crystal	symmetry	case	experiment	functional	remark	result
FeSi (iron monosilicide)	Pm3̄m	-	FeSi (P213): shear modulus 116.5 GPa (ultrasonic interferometry with synchrotron X-rays), Young's modulus 312 GPa (polycrystal, 273 K, flexural resonance)	r²SCAN	-	shear modulus 138 GPa; Young's modulus 355 GPa
cuprite copper(I) oxide	-	-	formation enthalpy -167.5 kJ/mol (298 K)	r2SCAN+rVV10	-	formation energy -0.49 eV per atom
ScZr₆NbN₈	Fm3̄m	-	-	anisotropic Eliashberg theory in r2SCAN	-	superconducting temperature by anisotropic Eliashberg theory in r2SCAN 17.4 K
CaHfZrN3	P3m1	-	-	r²SCAN	-	least plasma energy over polarisations 1.22 eV; ratio of the second-greatest to the greatest of the three principal plasma energies 1; share of sunlight that a flat surface absorbs 49 %; transmittance of daylight through a film 200 nm thick 6 %; plasmonic quality −ε1/ε2 at 555 nm 0.00; reflectance at 555 nm 15 %
CdZn2O3	Cc	-	-	strained cells' levels (r2SCAN, without spin-orbit coupling)	-	holes' deformation potential 2.0 eV
YAu₂Sn	Fm3̄m	-	-	r²SCAN	-	bulk modulus 99 GPa
Au₄Be₃	P4/mmm	-	-	r²SCAN	-	formation energy -0.10 eV per atom
Ni3Ga4Ge4	P-43m	-	-	r²SCAN	-	density 7.18 g/cm³; cohesive energy 3.89 eV/atom; states at Fermi level 0.296 per eV per atom
ThNi₂Si₂	P4/nmm	(112)-oriented surface, non-spin-polarized	-	r²SCAN	-	work function 3.78 eV
Mg3VO4	Pm-3m	temperature: 300	-	HSE	without scattering by spins	lattice thermal conductivity in its best direction at 300 K by the Boltzmann equation in HSE06 44.25 W/(m K); mean lattice thermal conductivity with one isotope of each element at 300 K by the Boltzmann equation in HSE06 46.23 W/(m K); lattice thermal conductivity along a at 300 K by the Boltzmann equation in HSE06 44.25 W/(m K); lattice thermal conductivity along b at 300 K by the Boltzmann equation in HSE06 44.25 W/(m K); lattice thermal conductivity along c at 300 K by the Boltzmann equation in HSE06 44.25 W/(m K)
Ga₄NbO₈	C2/m	-	-	PBEsol+U, on the structure from r2SCAN, of the electrons alone, at long wavelengths	-	birefringence 0.221; refractive index 2.114
LiAlS₂ (lithium aluminum disulfide)	I4̄2d	temperature: 300	-	Boltzmann equation in r2SCAN	-	mean lattice thermal conductivity at 300 K by the Boltzmann equation in r2SCAN 20.97 W/(m K); lattice thermal conductivity in r2SCAN at 300 K in the worst direction 18.7 W/(m K); ratio of the best direction's lattice thermal conductivity to the worst's at 300 K by the Boltzmann equation in r2SCAN 1.36; mean width of the phonons, as a share of their frequency, at 300 K by the Boltzmann equation in r2SCAN 0.79 %; share of the lattice thermal conductivity that is tunnelling between modes at 300 K by the Boltzmann equation in r2SCAN 1.11 %
BP	P63mc	-	BP (F-43m): volume 11.77 Å³/atom (diffraction)	r2SCAN+rVV10	-	volume 11.6 Å³ per atom
HfMo2O8	C2/m	-	-	vdW-DF3-opt2	-	computed band gap 3.00 eV
CuBe₂GaTe₄	I4̄	-	-	DD-r2SCANH with spin-orbit coupling	-	excess of the least direct gap over the band gap by DD-r2SCANH 0.24 eV
V₂WO₆	P321	-	V2WO6 (trirutile, P42/mnm): density 6.64 g/cm³ (powder, X-ray density)	r2SCAN+U	-	density 6.63 g/cm³; energy above competing phases 40 meV/atom
Li2CN2	I4/mmm	-	-	r²SCAN	-	electronic permittivity 2.62; lowest optical vibration 288 cm⁻¹; highest vibration at Γ, with the longitudinal shift 2218 cm⁻¹; polar coupling factor 1/ε∞ − 1/ε0 0.183
RuSi (ruthenium monosilicide)	F4̄3m	-	RuSi (FeSi type, P213): density 8.25 g/cm³; RuSi (P213): band gap 0.31 eV (activated resistivity), band gap 0.26 eV (electrical transport)	HSE06+D3	-	computed least direct gap 0.63 eV; computed band gap with spin-orbit coupling 0.49 eV; density 6.19 g/cm³; energy above competing phases 1146 meV/atom
ZrO(O₂)	P2₁/m	-	-	r²SCAN	-	volume 11.8 Å³ per atom
double perovskite barium manganese tungstate	-	temperature: 300, mass of: O, mass: 8.0	-	Boltzmann equation in r2SCAN+U, with O's mass set to 8	-	mean width of the phonons, as a share of their frequency, at 300 K by the Boltzmann equation in r2SCAN+U, with one element's mass changed 2.41 %; share of the lattice thermal conductivity that is tunnelling between modes at 300 K by the Boltzmann equation in r2SCAN+U, with one element's mass changed 7.00 %; share of the heat-carrying phonons' scattering that is by four-phonon collisions at 300 K by the Boltzmann equation in r2SCAN+U, with one element's mass changed 10.8 %; free path beyond which half of the heat is carried at 300 K by the Boltzmann equation in r2SCAN+U, with one element's mass changed 10.9 nm
1T-titanium ditelluride	-	-	-	r2SCAN, from the Fermi surface	-	mean plasma frequency 2.98 eV
SmNiB₄	Cmmm	-	-	r²SCAN	-	volume 10.4 Å³ per atom
LiAg₂Ge	Fm3̄m	-	-	r²SCAN	-	root-mean-square Fermi velocity 10.98 10⁵ m/s; plasma frequency along a 6.81 eV; plasma frequency along b 6.81 eV; plasma frequency along c 6.81 eV
PdZn₃	I4/mmm	-	-	r²SCAN	-	bulk modulus 132 GPa
Cu₃GeO₄	R3m	-	-	r²SCAN	-	formation energy -0.96 eV per atom
NiZr(BO3)2	R-3	-	-	HSE	-	computed least direct gap 5.18 eV
GaSBr	Pmn2₁	-	-	HSE06+D3	-	volume 24.8 Å³ per atom
InSbSi2Te6	R3	temperature: 600, bands: hse06, carriers: holes, doping: 19	-	phonons at Γ and the response to a field (r2SCAN+rVV10)	-	static permittivity, as AMSET was given it 24.0; polar phonon's effective energy 16 meV
Te₇S₂	C2	temperature: 300	-	r2SCAN+rVV10	-	lattice thermal conductivity in its best direction at 300 K by the Boltzmann equation in r2SCAN 1.03 W/(m K); mean lattice thermal conductivity with one isotope of each element at 300 K by the Boltzmann equation in r2SCAN 0.71 W/(m K); share of the heat-carrying phonons' scattering that is by four-phonon collisions at 300 K by the Boltzmann equation in r2SCAN 12.5 %; free path beyond which half of the heat is carried at 300 K by the Boltzmann equation in r2SCAN 12.8 nm; lattice thermal conductivity along a at 300 K by the Boltzmann equation in r2SCAN 0.77 W/(m K); lattice thermal conductivity along b at 300 K by the Boltzmann equation in r2SCAN 0.68 W/(m K)
ThBeB₃	P4/mbm	-	-	GGA-PBEsol	-	shear modulus 132 GPa; Young's modulus 312 GPa
c-hafnium(IV) nitride	-	(110)-oriented surface	-	r²SCAN	-	surface energy 2.37 J/m²
nickel orthosilicate spinel	-	-	-	HSE	-	computed least direct gap 4.98 eV